MoMgN₂ (P6₃/mmc, #194) by AM05 => volume 9.5 Å³/atom; vs observed: volume 9.68 Å³/atom (298 K, diffraction)
PdPtIr₂ (P4/mmm, #123) by rVV10 (remark: without LO-TO splitting) => top optical phonon 194 cm-1
Sn₃AlAg₂Ca₂ (Cm, #8), at 0.5 GPa by PBEsol+D3(BJ) => density of states within about 0.2 eV of the Fermi level 0.414 states/eV per atom
Lu2WMo (P4mm) by DFT-PBEsol => volume 20.7 Å³/atom
SrPbW2O8 (I-4) by LC-ωPBE => theoretical smallest direct gap 10.43 eV
As₂SSe₂ (C2/m, #12), at 2 GPa by r2SCAN+D3(BJ) => volume 21.9 Å³/atom
beta-Nb2C (P-31m), -3% uniaxial strain along [11-20] by PBEsol+DMFT => largest lasting moment of a d shell in the paramagnet 0.096 μB, largest instantaneous moment of a d shell 1.692 μB, mass enhancement of the quasiparticles 1.085
ZrAs₂O₆F₂ (P3̄m1, #164), +1.2% uniaxial strain along [0001] by HSE06+D3 => mean transverse strain -0.092 %
PtZr₃S₆Se₂ (P3m1, #156) by r2SCAN+D3(BJ) => density 4.983 g/cm³, mean distance to the nearest neighbour 2.541 Å, lattice constant a 3.669 Å, lattice constant c 23.41 Å, mean distance from the Zr site to its 6 nearest neighbours 2.580 Å
Al₂In₃BSb₆ (P3m1, #156) by DFT-r2SCAN => energy of formation -0.01 eV/atom
WVGe₄ (C2/m, #12) by DFT-r2SCAN => shortest distance from V to its first shell of neighbours 2.656 Å, longest distance from V to its first shell of neighbours 2.769 Å
Hf₂NiFeO₆ (R3, #146) by SCAN+rVV10 => net moment 0.60 μB/atom
SiClF₃ (Cmc2₁, #36), at 3 GPa by r2SCAN+D3(BJ) => lattice constant b 9.682 Å, lattice constant c 4.561 Å, density 2.693 g/cm³, mean distance to the nearest neighbour 1.647 Å, mean distance from the Si site to its 3 nearest neighbours 1.565 Å
Co₄EuP₃ (P4/mmm, #123), on the lattice of EuCu4P3 by DFT-PBEsol => density of states within about 0.2 eV of the Fermi level 1.099 states/eV per atom, spin polarisation near the Fermi level 54.22 %, shear modulus (Hill average) 53.32 GPa, Young's modulus (Hill average) 127.2 GPa, elastic constant C11 185.5 GPa, elastic constant C12 21.32 GPa
Al₅Ag₂Ta (I4/mmm, #139) by EAM (force field) => elastic constant C11 91.94 GPa, elastic constant C12 96.16 GPa, elastic constant C13 62.32 GPa, elastic constant C33 57.87 GPa, elastic constant C44 28.75 GPa
Al2SSe2 (I41md) by DFT-r2SCAN => theoretical band gap 3.14 eV